Calculations on the (11-20) surface of HfMoN2 [P-6m2] (7.4 Å film) with PBEsol yield a computed E_g of 0.00 eV.
With WC, we obtain for the (100) facet of barium calcium arsenide BaCa2As2 [#36] (d_slab = 4.6 Å) a conduction band minimum below the vacuum level of 1.46 eV.
With PET-OMat-S (machine-learned potential), we obtain for the (010) facet of hafnium zirconium nitride Hf4ZrN5 [#71] (d_slab = 9.1 Å) an E_surf of 1.12 J m⁻².
With WC, we obtain for a neutral selenium vacancy in trigonal Se (27-atom supercell, referenced to the pure elements) (remark: doubtful: it includes the strain energy of another functional's geometry) a ΔE_f of 1.24 eV.
Calculations on Hf substituting for Ta in ZrTiTaN3 [P3m1] (1 in 4) with LDA yield a DOS within ~0.4 eV of E_F of 0.371 states/eV per atom.
With PET-MAD-S 1.6 (machine-learned potential), we obtain for the (001) surface of PdAg2 [Immm] (8.6 Å film) an E_surf of 1.18 J m⁻².
Calculations on the indium scandium aluminum oxide In2ScAlO6 [#8] with PW91 yield a heat of formation of -2.33 eV per atom.
Calculations on a neutral C vacancy (next to 5 Hf and 1 Zr) in Hf3Zr2C2N3 [Cm] (30-atom cell) with PBE yield a DOS within ~0.4 eV of E_F of 0.258 states/eV per atom.
With PW91, we obtain for AgCu2Sn [Pmmn] (remark: doubtful: it includes the strain energy of another functional's geometry) a heat of formation of 0.11 eV per atom.
With LDA (VWN), we obtain for the yttrium scandium fluoride YSc2F9 [#164] (remark: doubtful) an average electron effective mass of 1.97 m₀.
Calculations on tin incorporated on the bismuth sublattice in sodium bismuth telluride NaBiTe2 [#166] (1 of 7 replaced) with PBE+D3(BJ) (remark: doubtful: the moment doesn't fit the electron count, so bands are partly filled on this k-mesh) yield a net μ_spin per cell of 0.750 μ_B and a maximum site-projected spin moment of 0.102 μ_B.
With r2SCAN, we obtain for the Ir-Cu-Al compound IrCu5Al4 [#12] a DOS within ~0.2 eV of E_F of 0.339 states/eV per atom.
With r2SCAN, we obtain for a neutral titanium monovacancy (site 1 of 2) in hafnium zirconium titanium oxide HfZrTi2O8 [#8] (36-atom supercell) a net μ_spin per cell of 4 μ_B and a maximum site-projected spin moment of 1.200 μ_B.
With PBE+D3(BJ), we obtain for an ultrathin sheet of WTeS [#12] (1-layer) a heat of formation of -0.38 eV per atom.
Calculations on Pt substituting for Au in Mo6IrAu [Pm-3] (1 in 4) with r2SCAN+D3(BJ)-ATM (remark: doubtful: the average over energy may be far from the value at the Fermi level itself, and can even change the other way) yield a DOS within ~0.4 eV of E_F of 0.998 states/eV per atom.
When bulk ScS (Fm-3m) is measured, the band gap is 0 eV (a metal, no gap). With PBE, we obtain for NaCl-type ScS(001) surface (d_slab = 7.7 Å) a computed E_g of 0.00 eV.
With PBE, we obtain for an ultrathin sheet of BP an average in-plane Young's modulus of the sheet of 135.5 N/m.
As measured, Si (Fd-3m) has a band gap of 1.12 eV (adamantine, 300 K). Calculations on Si with PBEsol yield a computed E_g of 0.52 eV.
Calculations on a neutral scandium monovacancy in Sc-Ag-Sn compound ScAgSn [#157] (27-atom supercell) with r2SCAN+D3(BJ)-ATM yield a DOS within ~0.4 eV of E_F of 0.373 states/eV per atom.
Calculations on SrGaGeH [P3m1] with PBEsol yield a highest Γ-point phonon frequency of the simulation cell of 1148 cm-1.
With GFN1-xTB (tight binding), we obtain for Al substituting for Mo (site 1 of 3) in NbMo3S8 [Pmm2] (1 in 6) (remark: doubtful: it relaxed to a cell whose proportions differ from the given one's by over 8%) a DOS within ~0.4 eV of E_F of 0.584 states/eV per atom.
With BLYP, we obtain for hexagonal Y2O3(0001) surface [#164] (d_slab = 5.8 Å) an IP of 6.01 eV.
With PET-MAD-S 1.6 (machine-learned potential), we obtain for Ba2SeS3 [#1] an incompressibility of 34 GPa.
Measurements on TaN (P-6m2) find a = 2.938, c = 2.883 Å (diffraction). Measurements on TaN (phase not stated) find a density of 13800 kg/m³. With r2SCAN, we obtain for theta-TaN [P-6m2] a length of lattice vector a of 2.941 Å, a unit-cell parameter c of 2.889 Å, a mass density of 14.96 g/cm^3, a nearest-neighbor distance averaged over all atoms of 2.229 Å and a shortest nearest-neighbor distance of 2.229 Å.